Computed values

cubic aluminium nitride [F-43m] | PBE | energy difference ΔE with respect to the wurtzite phase: 21.43 meV per atom
Ce2SnSiO8 [I-4m2], +2% biaxial strain parallel to (110), zero out-of-plane strain | PBE | mean nearest-neighbour (NN) spacing: 1.909 Å | shortest Ce nearest-neighbour distance: 2.255 Å | maximum first-shell bond length around cerium: 2.434 Å
MnFe2CoB2 [Cm], biaxially strained by +1.6% in the (001) plane | PBE | lattice parameter along the a axis: 7.177 Å | unit-cell edge length b: 4.246 Å | unit-cell parameter c: 5.051 Å | ρ: 7.573 g/cm3 | mean nearest-neighbour (NN) spacing: 2.142 Å | shortest B nearest-neighbour distance: 2.106 Å
NbFe6Pb6 [P6/mmm] | PBE | net magnetic moment μ: 1.2 μ_B/atom
HfVSiGe [Cm] | PBEsol | theoretical Eg: 0.0 eV
In5GaP6 [Pm] | PBE (remark: doubtful: it includes the strain energy of another functional's geometry) | formation energy: -0.3 eV per atom
InGaAlP3 [P3m1], using the InGaAlAs3 cell parameters | MACE-MPA-0 (machine-learned potential) | G_VRH: 33.08 GPa | E_VRH: 80.53 GPa | C11: 94.80 GPa | C12: 24.41 GPa | C13: 19.83 GPa | C33: 109.8 GPa
Al2PAs [R3m], +4.5% biaxial strain parallel to (0001), zero out-of-plane strain | PET-MAD-S 1.6 (machine-learned potential) | strain-induced change in total energy: 45.62 meV per atom | average in-plane normal stress (+ tensile, − compressive): 6.877 GPa
monostrontium ruthenate [Imma] | PBEsol | volume: 12 Å³/atom; vs measured: SrRuO3 (Pnma): volume = 12.08 Å³/atom (diffraction)
MnCoAgSn [F-43m], +0.8% uniaxial strain along [111] | LDA | lattice parameter along the a axis: 6.148 Å | ρ: 9.730 g/cm3 | mean nearest-neighbour (NN) spacing: 2.652 Å | shortest Mn nearest-neighbour distance: 2.644 Å | maximum first-shell bond length around manganese: 2.716 Å | mean transverse strain ε_trans: -0.302 %
diindium selenide [I4/mmm], using the Ag2Se cell parameters | PBEsol (remark: doubtful) | near-Fermi-level density of states (DOS, window half-width ≈ 0.2 eV): 0.397 states/eV per atom | average electron speed at the Fermi level: 6.323 10⁵ m/s
Al5PAs4 [R3m] | HSE03 | theoretical Eg: 1.9 eV
La2MoSbSe2 [P-4m2], at 1 GPa | PET-OMat-S (machine-learned potential) | volume: 27 Å³/atom
TlScS2 [P63/mmc], biaxially strained by +2% in the (0001) plane | PBEsol | total (electronic + ionic) dielectric constant: 28
NiAs-type PtSn [P63/mmc] | PET-OMat-S (machine-learned potential) | volume: 21 Å³/atom; vs measured: volume = 19.78 Å³/atom (diffraction)
RuCoSi4 [R-3m], at 6 GPa | MACE-MPA-0 (machine-learned potential) | volume: 14 Å³/atom
Zn2InAl3 [Fmm2], using the Cu2InAl3 cell parameters | PBEsol | near-Fermi-level density of states (DOS, window half-width ≈ 0.2 eV): 0.348 states/eV per atom
Ag2TaNbO6 [R-3] | PBEsol | ρ: 8.137 g/cm3 | mean nearest-neighbour (NN) spacing: 2.064 Å | lattice parameter along the a axis: 5.473 Å | unit-cell parameter c: 13.82 Å | average distance from the Ag site to its 3 nearest neighbors: 2.359 Å
TiTaW2Mo4 [R-3m], biaxially strained by +1% in the (0001) plane | PBE | near-Fermi-level density of states (DOS, window half-width ≈ 0.2 eV): 0.622 states/eV per atom
PrMnCo [Ima2], biaxially strained by -2.4% in the (001) plane | PBE | maximum local spin moment: 2.511 Bohr magnetons | strain-induced change in total energy: 6.222 meV per atom | average in-plane normal stress (+ tensile, − compressive): -2.623 GPa
layered lithium nickelate [R-3m], biaxially strained by -1.6% in the (0001) plane | PBEsol | εzz (z normal to the (0001) plane): 1.160 %
Rb3Bi2 [C2/c] | PBEsol | near-Fermi-level density of states (DOS, window half-width ≈ 0.2 eV): 0.942 states/eV per atom
CaMnGeO4 [Pnma] | PBE+U | maximum local spin moment: 4.630 Bohr magnetons
ZrWN2 [P-3m1] | MACE-MPA-0 (machine-learned potential) | volume: 11 Å³/atom